Calculated properties

Within DFT-PBEsol, TiAl2B6 (R-3m, #166) is found to have a longitudinal wave speed c_L in a polycrystal of 10.60 km s⁻¹, a S-wave velocity of the polycrystalline material of 6.349 km s⁻¹ and a Debye temperature from elastic wave velocities of 1028 K.
LiHgP (F-43m, #216) was studied in DFT (LDA), where its longitudinal wave speed c_L in a polycrystal equals 3.970 km s⁻¹, its S-wave velocity of the polycrystalline material equals 2.250 km s⁻¹ and its Debye temperature from elastic wave velocities equals 283.8 K.
Experimentally, unstrained InP (F-43m) has a longitudinal speed of sound of 5.16 km/s. Experimentally, unstrained InP (zincblende, F-43m) has a transverse speed of sound of 3.1 km/s (300 K) and a Debye temperature of 321 K (0 K). InP (biaxially strained by -2% in the (110) plane) was studied in DFT-PBEsol, where its longitudinal wave speed c_L in a polycrystal equals 4.887 km s⁻¹, its S-wave velocity of the polycrystalline material equals 2.552 km s⁻¹ and its Debye temperature from elastic wave velocities equals 291.5 K.
Experiment gives BN (F-43m) a longitudinal speed of sound of 16365 m/s (cubic, polycrystal, sintered single-phase compact), a transverse speed of sound of 10780 m/s (zinc blende, average calculated from measured elastic moduli) and a Debye temperature of 1700 K (zincblende, derived from infrared spectrum, infrared spectroscopy). Within DFT-PBEsol, zinc blende BN is found to have a longitudinal wave speed c_L in a polycrystal of 16.04 km s⁻¹, a S-wave velocity of the polycrystalline material of 10.52 km s⁻¹ and a Debye temperature from elastic wave velocities of 1902 K.
RhGa (P2_13, #198) was studied in PET-OMAD-S (machine-learned potential), where its longitudinal wave speed c_L in a polycrystal equals 4.917 km s⁻¹, its S-wave velocity of the polycrystalline material equals 2.319 km s⁻¹ and its Debye temperature from elastic wave velocities equals 323.9 K.
Experimentally, Cu (Fm-3m) has a longitudinal speed of sound of 4759 m/s (fcc, bulk waves), a transverse speed of sound of 2.325 km/s (polycrystal, 295 K) and a Debye temperature of 342 K (value at absolute zero). Within GFN1-xTB (tight binding), Cu is found to have a longitudinal wave speed c_L in a polycrystal of 3.565 km s⁻¹, a S-wave velocity of the polycrystalline material of 1.539 km s⁻¹ and a Debye temperature from elastic wave velocities of 215.0 K.
Measurements on ZrC (Fm-3m) at ambient pressure find a longitudinal speed of sound of 8.24 km/s (298 K). Measurements on ZrC (NaCl type, Fm-3m) at ambient pressure find a Debye temperature of 690 K (from elastic constants). Within PET-OMAD-S (machine-learned potential), rock salt ZrC (Fm-3m, #225) (at 12 GPa) is found to have a longitudinal wave speed c_L in a polycrystal of 8.165 km s⁻¹, a S-wave velocity of the polycrystalline material of 4.770 km s⁻¹ and a Debye temperature from elastic wave velocities of 686.6 K.
Within DFT-PBEsol, PtCu3 (Pm-3m, #221) is found to have a longitudinal wave speed c_L in a polycrystal of 4.646 km s⁻¹, a S-wave velocity of the polycrystalline material of 2.189 km s⁻¹ and a Debye temperature from elastic wave velocities of 317.3 K.